{"formula": "titanium disulfide", "sg": "Pca21", "experiment": "TiS2 (C2/m): volume 39.12 Å³/atom (diffraction)", "xc": "PBE", "volume [Å³ per atom]": 17.5}
{"formula": "Al3InP2Sb2", "sg": "Cm", "xc": "HSEsol", "calculated minimum vertical band gap [eV]": 1.635}
{"formula": "NiPt7", "sg": "P4/mmm", "case": "far pair", "xc": "vdW-DF", "remark": "doubtful: it includes the strain energy of another functional's geometry", "defect–defect interaction energy (negative if attractive) [eV]": -0.226}
{"formula": "tr3-calcium disilicide", "case": "arsenic on the silicon site, sublattice concentration 1/32", "xc": "LAK", "remark": "doubtful", "density of electronic states g(E) within roughly 0.4 eV on either side of the Fermi level [states/eV per atom]": 0.180}